Calculated properties

MS2 predicts that rock-salt PbTe (Fm-3m) has a volume of 34 Å³ per atom. Experimentally, it has a volume of 29.18 Å³/atom (diffraction).